{"compound": "Al1 In1 O3", "space_group": "#161", "system": "uniaxial strain ε = +1.5% along [1-100]", "method": "PET-OMAD-S (machine-learned potential)", "E(ε) − E(0) [meV atom⁻¹]": 1.947, "uniaxial normal stress (compression negative) [GPa]": 4.031}
{"compound": "Al2 Cu1 Ni1", "space_group": "#160", "method": "PBE", "DOS near E_F (about ±0.2 eV) [states/eV per atom]": 0.467, "mean Fermi velocity ⟨v_F⟩ [10⁵ m/s]": 5.170, "polarization-averaged intraband plasma energy [eV]": 5.882, "Drude ħω_p (ab-plane component) [eV]": 5.608, "free-carrier plasma energy in the c direction [eV]": 6.394, "direction-averaged resistivity scaling figure of merit (ρ_0λ) [10⁻¹⁶ Ω m²]": 10.04}
{"compound": "Ag1 Co1 Zn2", "space_group": "#123", "system": "ε_biax = -1% in the (001) plane", "method": "PET-MAD-S 1.6 (machine-learned potential)", "wavenumber of the lowest-lying optical phonon at the Brillouin zone centre (negative if imaginary) [1/cm]": 88.36}
{"compound": "Ga1 In3 O8 Zn2", "space_group": "#166", "system": "ε_biax = +2.4% in the (0001) plane", "method": "PBEsol", "average volume per atom [Å³/atom]": 12}
{"compound": "Al1 As1 Ga1 Sb1", "space_group": "#160", "method": "PET-OMat-S (machine-learned potential)", "average volume per atom [Å³/atom]": 27}
{"compound": "LaYAl2O6", "space_group": "R32", "method": "r²SCAN+D3(BJ)", "remark": "without LO-TO splitting", "highest Γ-point phonon frequency [1/cm]": 778}
{"compound": "wurtzite aluminium phosphide", "method": "MACE-MPA-0 (machine-learned potential)", "G_H [GPa]": 43.04, "aggregate Young's modulus Y (VRH) [GPa]": 111.7, "total energy per atom referenced to the zinc-blende (B3) structure [meV atom⁻¹]": 6.80, "ν_VRH": 0.297, "Vickers hardness (empirical model) [GPa]": 6.500, "polycrystalline longitudinal elastic wave velocity v_l [km s⁻¹]": 8.032, "observed": "AlP (zincblende, F-43m): Vickers hardness 9.4 GPa"}
{"compound": "Se4 Sn1 Ta1", "system": "isolated sheet, +1.2% in-plane biaxial strain", "method": "revPBE", "work function φ [eV]": 5.1}
{"compound": "HgZn2SeTe2", "space_group": "P3m1", "system": "+1.5% biaxial strain in the (10-10) plane", "method": "r2SCAN", "wavenumber of the lowest-lying optical phonon at the Brillouin zone centre (negative if imaginary) [1/cm]": 26.34}
{"compound": "Hg1 Mg1 S2", "space_group": "#160", "system": "uniaxial strain ε = -1.6% along [11-20]", "method": "LDA", "average Poisson strain [%]": 0.603}
{"compound": "CaZn2P2", "space_group": "P-3m1", "method": "PET-MAD-S 1.6+D3(BJ) (machine-learned potential)", "average volume per atom [Å³/atom]": 19, "observed": "volume 19.31 Å³/atom (diffraction)"}
{"compound": "Heusler Ni2MgIn", "space_group": "#225", "method": "PBE", "bulk modulus [GPa]": 105}
{"compound": "Ge1 Sn1 Te2", "space_group": "#12", "system": "C2/m ordered phase", "method": "PBEsol", "ρ_calc [g/cm3]": 6.533, "average distance from each atom to its closest neighbor [angstrom]": 2.993, "lattice parameter a [angstrom]": 7.487, "b lattice parameter [angstrom]": 12.94, "cell length c [angstrom]": 7.453, "conventional unit-cell parameter β [degrees]": 109.4}
{"compound": "Ca1 O6 Pb1 Ti2", "space_group": "#25", "method": "PBEsol", "average volume per atom [Å³/atom]": 13}
{"compound": "LuCoGa5", "space_group": "P4/mmm", "method": "r2SCAN", "average volume per atom [Å³/atom]": 16}
{"compound": "sodium iron trifluoride (NaFeF3)", "space_group": "#63", "method": "PBE+U", "calculated k-mesh bandgap (can be wider than the actual bandgap, values under 0.1 eV given as 0) [eV]": 3.39}
{"compound": "Mg6WTeO12", "space_group": "R-3", "method": "PBEsol", "bulk modulus [GPa]": 136}
{"compound": "cadmium thiogallate (CdGa2S4)", "space_group": "#227", "system": "+2.4% [001] uniaxial strain, lateral dimensions fixed", "method": "r2SCAN", "remark": "doubtful", "hole effective mass (harmonic mean over directions) [m₀]": 0.717, "observed": "unstrained CdGa2S4 (I-4): hole mass 0.59 m_e (single crystal, 10 K, analysis of measured exciton spectra)"}
{"compound": "LiNbO3", "space_group": "Amm2", "method": "PBEsol", "wavenumber of the lowest-lying optical phonon at the Brillouin zone centre (negative if imaginary) [1/cm]": -147.0, "mean electronic dielectric constant ε_∞": 4.926, "directionally averaged long-wavelength refractive index": 2.220, "observed": "LiNbO3 (R3c): electronic permittivity 4.5 (single crystal, at 1060 nm, square of refractive index at 1.06 um), refractive index 2.2 (at 1550 nm)"}
{"compound": "Nb1 Te4 W1", "system": "isolated sheet, +3% uniaxial strain along the shortest lattice vector, other dimensions fixed", "method": "revPBE", "work function φ [eV]": 4.8}
{"compound": "F8 Pb1 Sr3", "space_group": "#12", "method": "PET-MAD-S 1.6 (machine-learned potential)", "remark": "without LO-TO splitting", "highest Γ-point phonon frequency [1/cm]": 334}
{"compound": "C3 Ge1 O8", "space_group": "#5", "method": "LDA", "electron band mass [m₀]": 0.90}
{"compound": "C5 Hf8", "space_group": "#166", "system": "ε_biax = -1% in the (0001) plane", "method": "r2SCAN", "DOS near E_F (about ±0.4 eV) [states/eV per atom]": 0.379, "E(ε) − E(0) [meV atom⁻¹]": 4.202, "mean biaxial stress (tension positive) [GPa]": -4.436}
{"compound": "As1 F1 Pt1", "system": "isolated sheet, uniaxially strained in-plane by +3%, normal to a shortest lattice vector, remaining dimensions unchanged", "method": "LDA", "remark": "doubtful", "conduction band minimum below the vacuum level [eV]": 4.5}
{"compound": "Cu3 Ni3 Sn2", "space_group": "#6", "method": "r2SCAN", "DOS near E_F (about ±0.2 eV) [states/eV per atom]": 0.458}
{"compound": "Cd1 O4 Zn3", "space_group": "#8", "method": "PBEsol+D3(BJ)", "remark": "doubtful: the gap is so narrow that the bands may be inverted", "electron band mass [m₀]": 0.06}
{"compound": "Ag1 Co2 Ir1", "space_group": "#25", "method": "optB88-vdW", "magnetization M [μB/atom]": 1.0}
{"compound": "Al2 As1 P1", "space_group": "#160", "method": "PBEsol", "remark": "without LO-TO splitting", "highest Γ-point phonon frequency [1/cm]": 415}
{"compound": "In3PAs2", "space_group": "Pmm2", "method": "PBEsol", "calculated E_gap [eV]": 0.0, "observed": "In3PAs2 (alloy, F-43m): band gap 0.7 eV (0 K, transmission edge and photoluminescence)"}
{"compound": "Ge1 Ni2 Si1", "space_group": "#31", "method": "PBEsol", "DOS near E_F (about ±0.2 eV) [states/eV per atom]": 0.257}
{"compound": "cubic strontium hafnate", "system": "under 2 GPa pressure", "method": "rSCAN", "remark": "doubtful", "hole effective mass (harmonic mean over directions) [m₀]": 1.234}
{"compound": "Mo1 S1 Te1", "system": "isolated sheet, uniaxial Δa/a_0 = +2%, with a the shortest lattice vector", "method": "r2SCAN", "hole effective mass (harmonic mean over directions) [m₀]": 2.697, "E(ε) − E(0) [meV atom⁻¹]": 3.973, "2D uniaxial stress σ (positive in tension) [N/m]": 1.903}